Benchmark for YAuIn (P-62m)

Lattice constant c. Calculations give 4.025 Å with r2SCAN and 4.04 Å with PBE. In the lab it is 3.909 Å (Fe2P type, sample contained a second phase, X-ray powder diffraction).

Volume. Calculations give 23.22 Å³/atom with PBE, 22.84 Å³/atom with PET-MAD-S 1.6 (machine-learned potential), 22.29 Å³/atom with WC, 23.2 Å³/atom with PET-OMat-S (machine-learned potential), 22.24 Å³/atom with OFR2, 22.87 Å³/atom with HSE06, 22.17 Å³/atom with AM05, 22.36 Å³/atom with r2SCAN+rVV10+SOC, 22.14 Å³/atom with PET-OMAD-S (machine-learned potential), 22.78 Å³/atom with r2SCAN and 22.18 Å³/atom with PBEsol. In the lab it is 22.24 Å³/atom (diffraction).

Lattice constant a. Calculations give 7.732 Å with PBE and 7.674 Å with r2SCAN. Experiment gives 7.69 Å (Fe2P type, X-ray powder diffraction), 7.684 Å (Fe2P type, sample contained a second phase, X-ray powder diffraction) and 7.691 Å (Fe2P type, X-ray powder diffraction).